Computed values

LiCoF4 [P21/c]; MACE-MPA-0 (machine-learned potential) (remark: not the ground state; without LO-TO splitting); maximum zone-center phonon frequency (no LO-TO splitting) 518 cm^-1
Al2CS [R3m]; DFT (LDA) (remark: without LO-TO splitting); maximum zone-center phonon frequency (no LO-TO splitting) 750 cm^-1
InBNSb [P3m1], +2.4% biaxial strain in the (0001) plane; vdW-DF-C09 (remark: without LO-TO splitting); maximum zone-center phonon frequency (no LO-TO splitting) 830 cm^-1
Pb₂SnZr₃O₉ [P4/mmm]; MACE-MPA-0 (machine-learned potential) (remark: without LO-TO splitting); maximum zone-center phonon frequency (no LO-TO splitting) 746 cm^-1
ordered Hf₀.₅Zr₀.₅O₂ [Cmmm], +3% uniaxial strain along [001]; DFT-PBE (remark: without LO-TO splitting); maximum zone-center phonon frequency (no LO-TO splitting) 758 cm^-1
GeZrSi₂O₈ [I4̄m2]; MACE-MPA-0 (machine-learned potential) (remark: without LO-TO splitting); maximum zone-center phonon frequency (no LO-TO splitting) 1042 cm^-1
ScAl₂N₃ [P3m1], +1% biaxial strain in the (0001) plane; DFT-PBEsol (remark: without LO-TO splitting); maximum zone-center phonon frequency (no LO-TO splitting) 755 cm^-1
TiWN₂ [Pmm2]; DFT-r2SCAN (remark: doubtful: differences from other cells or methods may come from unequal k-meshes, smearings or other settings; without LO-TO splitting); maximum zone-center phonon frequency (no LO-TO splitting) 635 cm^-1
AuCuSb [P4/nmm]; PET-OMat-S (machine-learned potential) (remark: without LO-TO splitting); maximum zone-center phonon frequency (no LO-TO splitting) 185 cm^-1
trigonal tellurium [P3₂21]; r2SCAN+D3(BJ) (remark: without LO-TO splitting); maximum zone-center phonon frequency (no LO-TO splitting) 138 cm^-1; vs lab value: highest zone-centre phonon 142 cm⁻¹ (Raman)
In₆BAs₇ [R3m]; PET-MAD-S 1.6+D3(BJ) (machine-learned potential) (remark: without LO-TO splitting); maximum zone-center phonon frequency (no LO-TO splitting) 622 cm^-1
rutile-type ruthenium(IV) oxide, at 6 GPa; DFT-PBEsol (remark: without LO-TO splitting); maximum zone-center phonon frequency (no LO-TO splitting) 747 cm^-1; vs lab value: RuO2 (rutile, P42/mnm) at ambient pressure: highest zone-centre phonon 716 cm⁻¹ (single crystal, B2g, highest of Raman-active modes only, Raman scattering)
hcp aluminum [P6₃/mmc], +1% biaxial strain in the (0001) plane, other dimensions held; DFT-r2SCAN (remark: without LO-TO splitting); maximum zone-center phonon frequency (no LO-TO splitting) 326 cm^-1
PbO [P4/nmm], on the lattice of SnO; r2SCAN+rVV10 (remark: without LO-TO splitting); maximum zone-center phonon frequency (no LO-TO splitting) 504 cm^-1
Cs₂PtAuH₆ [Fm3̄m]; PW91 (remark: without LO-TO splitting); maximum zone-center phonon frequency (no LO-TO splitting) 1801 cm^-1
ordered Cd₀.₅Hg₀.₅I₂ [P4̄m2], -2.25% biaxial strain in the (001) plane, other dimensions held; PBE+D3 (remark: without LO-TO splitting); maximum zone-center phonon frequency (no LO-TO splitting) 172 cm^-1
CaF2-type cobalt disilicide, -2% uniaxial strain along [111]; DFT-PBEsol (remark: without LO-TO splitting); maximum zone-center phonon frequency (no LO-TO splitting) 361 cm^-1
hcp copper [P6₃/mmc], +1.6% biaxial strain in the (0001) plane, other dimensions held; GFN1-xTB (tight binding) (remark: without LO-TO splitting); maximum zone-center phonon frequency (no LO-TO splitting) 139 cm^-1
Sr₂HfTiO₆ [I4/m]; DFT-PBEsol (remark: without LO-TO splitting); maximum zone-center phonon frequency (no LO-TO splitting) 823 cm^-1
Cs2Ga2Br3F3 [R3m]; PET-MAD-S 1.6 (machine-learned potential) (remark: without LO-TO splitting); maximum zone-center phonon frequency (no LO-TO splitting) 523 cm^-1
Ru₅Pt [P6̄m2]; DFT-PBE (remark: without LO-TO splitting); maximum zone-center phonon frequency (no LO-TO splitting) 260 cm^-1
cubic sodium selenoantimonate; MACE-MPA-0 (machine-learned potential) (remark: without LO-TO splitting); maximum zone-center phonon frequency (no LO-TO splitting) 229 cm^-1
Pb2SSe [R-3m]; DFT-PBEsol (remark: without LO-TO splitting); maximum zone-center phonon frequency (no LO-TO splitting) 189 cm^-1
CaZn₂P₂ [P3̄m1], -3% uniaxial strain along [0001]; DFT-PBEsol (remark: without LO-TO splitting); maximum zone-center phonon frequency (no LO-TO splitting) 309 cm^-1